Calculated properties

Q: What does PET-MAD-S 1.6 (machine-learned potential) give for BaInGa3 (I-4m2) (+3% biaxial strain parallel to (001), zero out-of-plane strain) (remark: without LO-TO splitting)?
A: The highest phonon wavenumber at q = 0 (without LO–TO splitting) is 187 1/cm.

Q: What does r²SCAN give for Na2YAuI5Br (P1) (remark: without LO-TO splitting)?
A: The highest phonon wavenumber at q = 0 (without LO–TO splitting) is 191 1/cm.

Task: estimate the r²SCAN result for Cd5SnS4Se2 (P-3m1) (remark: without LO-TO splitting).
Answer: highest phonon wavenumber at q = 0 (without LO–TO splitting) 258 1/cm

Q: What does rVV10 give for LuSbI6 (C2) (+2% biaxial strain parallel to (001), zero out-of-plane strain) (remark: without LO-TO splitting)?
A: The highest phonon wavenumber at q = 0 (without LO–TO splitting) is 148 1/cm.

Task: estimate the SevenNet-0 (machine-learned potential) result for Ti3S (R-3c) (remark: doubtful: it relaxed to a cell whose proportions differ from the given one's by over 8%; without LO-TO splitting).
Answer: highest phonon wavenumber at q = 0 (without LO–TO splitting) 387 1/cm

Task: estimate the PBEsol result for beta-PbO2 (P42/mnm) (-0.75% uniaxial strain along [100]) (remark: without LO-TO splitting).
Answer: highest phonon wavenumber at q = 0 (without LO–TO splitting) 616 1/cm
Experiment gives unstrained PbO2 (P42/mnm) a highest zone-centre phonon of 653 cm⁻¹ (Raman).

Task: estimate the MACE-MPA-0+D3(BJ) (machine-learned potential) result for ordered MgS0.8Te0.2 (R3m) (remark: without LO-TO splitting).
Answer: highest phonon wavenumber at q = 0 (without LO–TO splitting) 392 1/cm

Q: What does r²SCAN give for ordered Ga0.2In0.8As0.6P0.4 (R3m) (remark: without LO-TO splitting)?
A: The highest phonon wavenumber at q = 0 (without LO–TO splitting) is 331 1/cm.